Computed values

V2Ba2Te2O11 (P21/m) (r2SCAN-optimized structure) was studied in r2SCANh, where its calculated least direct gap equals 4.37 eV.
monoclinic WO3 (P21/c) was studied in revPBE+D3 (remark: D3 may have made this false), where its lattice constant a equals 7.356 Å, its lattice constant b equals 7.510 Å, its lattice constant c equals 10.732 Å and its cell angle β equals 132.19 degrees. As measured, WO3 (P21/c) has a = 7.297, b = 7.528, c = 7.68 Å (monoclinic, powder, P21/n setting, XRD Rietveld refinement, on the paper's own axes).
Au2Hf (I4/mmm) was studied in RPBE, where its lattice constant a equals 3.607 Å and its lattice constant c equals 8.852 Å. As measured, it has a = 3.52 Å (MoSi2 type).
Within HSEsol, TbPO4 (I41/amd) is found to have a highest phonon at Γ with LO-TO splitting of 1216 cm⁻¹.
Within BLYP, NaCl-type YbS is found to have a lattice constant a of 5.713 Å. In the lab, it shows a = 5.691 Å.
corundum-type Nb2Co4O9 was studied in BLYP, where its formation energy equals -1.72 eV/atom.
Zn2Ca (Imma) was studied in PBE+D3, where its formation energy equals -0.29 eV/atom. Measurements on it find a formation enthalpy of -22.5 kcal/mol (298 K).
spinel Fe2ZnO4 was studied in r2SCAN+rVV10, where its volume equals 10.6 Å³/atom. In the lab, Fe2ZnO4 (Fd-3m) shows a volume of 10.74 Å³/atom (diffraction).
Within vdW-DF3-opt2, half-Heusler SnNiHf (F-43m) is found to have an isotropic shear modulus of 80.2 GPa, an isotropic Young's modulus of 201 GPa, an isotropic Poisson's ratio of 0.252, an elastic constant C11 of 252 GPa, an elastic constant C12 of 76.1 GPa and an elastic constant C13 of 76.1 GPa. Experiment gives SnNiHf (F-43m) a shear modulus of 65.9 GPa (half-Heusler, isotropic polycrystal, printed as c44, RUS), a Young's modulus of 161.1 GPa (half-Heusler, polycrystal, RUS) and a Poisson's ratio of 0.223 (half-Heusler, polycrystal, hot-pressed).
Ca3Cr2Si3O12 (Ia-3d) was studied in r2SCAN0, where its formation energy equals -3.19 eV/atom. In experiments on it, the formation enthalpy is -3.1272 eV/atom (uvarovite, 298 K).
tetragonal BiOI (P4/nmm) was studied in revPBE+D3, where its lattice constant a equals 3.999 Å and its lattice constant c equals 8.955 Å. In experiments on BiOI (P4/nmm), a = 3.996 Å (powder).
CsGdCdSe3 (Cmcm) was studied in DFT-PBEsol, where its calculated least direct gap equals 1.51 eV. Experimentally, it has a band gap of 2.6 eV (single crystal, (010) face).